First-principles data

ScAg2 (I4/mmm) by PET-OMat-S (machine-learned potential) (remark: without LO-TO splitting) => highest optical phonon frequency at Γ 203 cm-1
lead tin sulfide PbSnS2 (#166) by PET-OMAD-S (machine-learned potential) => lowest optical phonon frequency at Γ (imaginary shown as negative) 42.53 cm-1
rhodium silicide Rh3Si2 (#164), biaxially strained by -1% in the (0001) plane by MACE-MPA-0 (machine-learned potential) => E(ε) − E(0) 2.460 meV atom⁻¹, direction-averaged in-plane stress σip (positive for tension) -2.784 GPa
SiGe (#225) by PBE => calculated bandgap 0.00 eV [expt.: Si0.5Ge0.5 (alloy, amorphous): optical gap 1.45 eV (film, hydrogenated a-Si,Ge:H, about 50 at.% Ge, glow discharge, Tauc plot)]
cesium platinum carbide Cs2PtC2 (#164) by PBEsol => electron band mass 0.31 m_0
Li4Co3OF8 (#8), biaxially strained by +2% in the (100) plane by r²SCAN => a 9.473 angstrom, unit cell dimension b 2.877 angstrom, unit cell dimension c 11.51 angstrom, density ρ 4.032 g/cm3, nearest-neighbor distance averaged over all atoms 2.010 angstrom, shortest F–X distance (X in the first shell) 1.946 angstrom
rock-salt ZnTe by PET-OMat-S (machine-learned potential) => mean atomic volume 24.2 Å^3/atom [expt.: ZnTe (F-43m): volume 28.22 Å³/atom (diffraction)]
gallium chloride GaCl3, nanosheet by PW91 => calculated bandgap 4.00 eV
SnSi3C2Ge2 (Cm), +0.5% biaxial strain in the (001) plane by GFN1-xTB (tight binding) => mean atomic volume 17.0 Å^3/atom
HfO2 (P42/nmc) by PBEsol => incompressibility 202 GPa [expt.: HfO2 (PbCl2 type, Pnma): bulk modulus 340 GPa]
rutile GeO2 by PBEsol (remark: doubtful) => formation enthalpy -1.79 eV per atom [expt.: formation enthalpy -580.1 kJ/mol, or -2.004 eV/atom (298.15 K)]
hafnium niobium titanium oxide HfNb2TiO8 (#35), [001] axis strained uniaxially by -3% by PBEsol => mean atomic volume 11.5 Å^3/atom
Mg3ZnCd2S3Se3 (#8), [010] axis strained uniaxially by -3% by PBE => direction-averaged hole mass mh (harmonic mean) 0.417 m_0, E(ε) − E(0) 4.105 meV atom⁻¹, σ (uniaxial, tension positive) -1.685 GPa
InSbSeTe2, nanosheet, biaxial strain ε∥ = +6% by PW91 => direction-averaged hole mass mh (harmonic mean) 0.677 m_0
indium gallium arsenide InGa2As3 (#44) by PBE0 => calculated bandgap 1.83 eV
lithium phosphide Li3P (#225) by SevenNet-0 (machine-learned potential) => G_Hill 22.13 GPa, Young's modulus (Voigt–Reuss–Hill average) 55.05 GPa, elastic stiffness constant C11 40.44 GPa, elastic stiffness constant C12 33.53 GPa, elastic stiffness constant C44 58.25 GPa, ν_VRH 0.244
Y2PTe2Se (#164), keeping the Y2PTe2S lattice by PBEsol => N(E) within ~0.2 eV of EF 1.060 states/eV per atom
Al-W compound AlW7 (#10) by EAM (force field) => incompressibility 247 GPa
Ti-Nb-Co compound TiNbCo4 (#216) by PET-MAD-S 1.6 (machine-learned potential) => mean atomic volume 12.1 Å^3/atom
rubidium platinum carbide Rb2PtC2 (#164) by CHGNet 0.3.0+D3(BJ) (machine-learned potential) => mean atomic volume 25.4 Å^3/atom [expt.: volume 26.08 Å³/atom (diffraction)]
WMoS2Se2 (#187) by PET-OMat-S+D3(BJ) (machine-learned potential) (remark: without LO-TO splitting) => highest optical phonon frequency at Γ 451 cm-1
cubic GeTe (Fm-3m) by rVV10 => mean atomic volume 28.3 Å^3/atom [expt.: volume 27.27 Å³/atom (diffraction)]
cadmium zinc selenide CdZnSe2 (#156), +4.5% [1-100]/[0001] shear strain by PBEsol => calculated bandgap 0.61 eV [expt.: unstrained CdZnSe2 (alloy, F-43m): band gap 2.1 eV (experimental value quoted from Adachi's 2009 compilation)]
Mg2PCl (#187) by r²SCAN => density ρ 2.124 g/cm3, nearest-neighbor distance averaged over all atoms 2.583 angstrom, a 4.483 angstrom, unit cell dimension c 5.167 angstrom, mean distance between the Mg site and its first-shell neighbors 2.585 angstrom
VO2 (P21/c) by PBE (remark: doubtful: it includes the strain energy of another functional's geometry) => formation enthalpy -2.25 eV per atom [expt.: formation enthalpy -342 kcal/mol for V2O4 (298 K)]
gallium aluminum nitride GaAl3N4 (#115), biaxially strained by -2.4% in the (110) plane by r²SCAN => calculated lowest direct bandgap 3.818 eV [expt.: Al0.75Ga0.25N (alloy, wurtzite, P63mc): band gap 5.25 eV (film, 300 K, deep-UV photoluminescence)]
cadmium mercury oxide CdHgO2 (#156) by PBEsol => density ρ 8.486 g/cm3, nearest-neighbor distance averaged over all atoms 2.211 angstrom, a 3.633 angstrom, unit cell dimension c 11.81 angstrom, average nearest-neighbor distance at the 4-coordinate O site 2.222 angstrom
NaCo5O3F5 (#8), [010] axis strained uniaxially by +1.5% by SevenNet-0 (machine-learned potential) (remark: not the ground state) => E(ε) − E(0) 0.553 meV atom⁻¹, σ (uniaxial, tension positive) 0.982 GPa
hafnium molybdenum oxide HfMoO5 (#31), [010] axis strained uniaxially by +1.2% by HSE06@PBE => calculated lowest direct bandgap 2.406 eV
Ca2ZrTiO6 (I4/m) by WC => mean atomic volume 12.1 Å^3/atom
PbCdSSe (#25), keeping the HgCdSSe lattice by HSEsol => calculated lowest direct bandgap 1.575 eV
Fe-Rh-Co compound Fe2RhCo (#123) by PBE => N(E) within ~0.2 eV of EF 0.803 states/eV per atom, mean Fermi speed 2.966 10⁵ m/s, spin polarisation near the Fermi level -65.67 %, maximum site-projected spin moment 2.953 μB